| Compound | Symmetry | System | Theory | Remark | Highest zone-center phonon [cm⁻¹] | experimental value |
|---|---|---|---|---|---|---|
| rock-salt lanthanum arsenide | - | uniaxially strained by +1% along [111] | PBE | without LO-TO splitting | 122 | - |
| WSTe | #187 | -2.4% isotropic strain within the (0001) plane | PET-MAD-S 1.6+D3(BJ) (machine-learned potential) | without LO-TO splitting | 423 | - |
| S (sulphur) | #154 | uniaxially strained by +1.5% along [1-100] | PET-MAD-S 1.6+D3(BJ) (machine-learned potential) | without LO-TO splitting | 459 | unstrained S (Fddd): highest zone-centre phonon = 476.8 cm⁻¹ (vibrational spectroscopy below 20 K) |
| Cd2AsCl | #160 | - | PET-OMAD-S (machine-learned potential) | without LO-TO splitting | 222 | - |
| CuPt-ordered InP0.5As0.5 | - | uniaxially strained by -0.5% along [0001] | GFN1-xTB (tight binding) | without LO-TO splitting | 327 | - |
| Cs2PtC2 | P-3m1 | - | PBEsol | without LO-TO splitting | 1813 | highest zone-centre phonon = 1835 cm⁻¹ (powder, Raman) |
| TaInSn2O6 | #123 | - | SevenNet-l3i5 (machine-learned potential) | without LO-TO splitting | 764 | - |
| CSi3 | P-4m2 | at 6 GPa | GFN1-xTB (tight binding) | without LO-TO splitting | 556 | - |
| WSeTe | - | sheet | PBE | without LO-TO splitting | 275 | - |
| AuAgCd2 | Fm-3m | on the lattice of AuAgZn2 | optB88-vdW | without LO-TO splitting | 186 | - |
| Zn4RbAs3 | #123 | +1.5% isotropic strain within the (001) plane | PBE | without LO-TO splitting | 211 | - |
| ordered Sn0.5Ge0.5S | #123 | - | LDA | without LO-TO splitting | 186 | - |
| AlW6SiC4 | #187 | - | PET-MAD-S 1.6 (machine-learned potential) | without LO-TO splitting | 672 | - |
| ordered In0.5Ga0.5Se | #160 | +4.5% [1-100] uniaxial strain, lateral dimensions fixed | PET-OMAD-S+D3(BJ) (machine-learned potential) | without LO-TO splitting | 258 | - |
| cubic lead zirconium oxide | #221 | under an applied pressure of 2 GPa | PBEsol | without LO-TO splitting | 573 | - |
| GeSi2 | #44 | - | PET-MAD-S 1.6 (machine-learned potential) | without LO-TO splitting | 482 | - |
| GeSiN2O | #9 | uniaxially strained by +2% along [010] | PBEsol | without LO-TO splitting | 986 | - |
| β-gallium(II) sulfide | #194 | - | r2SCAN+D3(BJ) | without LO-TO splitting | 367 | highest zone-centre phonon = 359 cm⁻¹ (layered hexagonal, Raman spectroscopy) |
| RuAl (ruthenium aluminide) | #187 | at the lattice parameters of AgAl | PET-OMat-S (machine-learned potential) | without LO-TO splitting | 191 | - |
| PtBaSb | #187 | - | PBEsol | without LO-TO splitting | 179 | - |
| wurtzite indium(III) phosphide | #186 | under an applied pressure of 1.5 GPa | GFN1-xTB (tight binding) | without LO-TO splitting | 348 | InP (zinc blende, F-43m) at ambient pressure: highest zone-centre phonon = 302 cm⁻¹ (confocal micro-Raman) |
| ringwoodite (magnesium orthosilicate) | - | +1.8% shear, axes [001] and [110] | r2SCAN+D4 | without LO-TO splitting | 840 | unstrained Mg2SiO4 (spinel, Fd-3m): highest zone-centre phonon = 837 cm⁻¹ (powder, micro-Raman) |
| Al3CuNiRh | #99 | - | PET-OMat-S (machine-learned potential) | without LO-TO splitting | 354 | - |
| VTaNb2O8 | #35 | - | PET-OMat-S (machine-learned potential) | not the ground state; without LO-TO splitting | 712 | - |
| NaBiTe2 | R3m | - | PET-OMat-S (machine-learned potential) | doubtful: it relaxed to a cell whose proportions differ from the given one's by over 8%; without LO-TO splitting | 165 | - |
| CsRb3Cl2Br2 | I4/mmm | - | LDA | without LO-TO splitting | 140 | - |
| 2H-copper gallium oxide | #194 | -1.5% biaxial strain in (0001), no Poisson relaxation | WC | without LO-TO splitting | 777 | unstrained CuGaO2 (rhombohedral delafossite, R-3m): highest zone-centre phonon = 729 cm⁻¹ (Raman spectroscopy) |
| Ni4CoSi10 | #71 | - | GFN1-xTB (tight binding) | without LO-TO splitting | 343 | - |
| B1 scandium mononitride | - | +1.5% isotropic strain within the (001) plane | PBEsol | without LO-TO splitting | 334 | ScN (Fm-3m): highest zone-centre phonon = 340.7 cm⁻¹ (film, spectroscopic ellipsometry) |
| ordered In0.5Ga0.5S | #187 | - | PET-OMAD-S+D3(BJ) (machine-learned potential) | without LO-TO splitting | 337 | - |
| ordered Si0.125Ge0.875 | #25 | +1.5% shear, axes [100] and [010] | MACE-MPA-0 (machine-learned potential) | without LO-TO splitting | 346 | - |
| TiNi2Al | Fm-3m | - | PBEsol | without LO-TO splitting | 329 | - |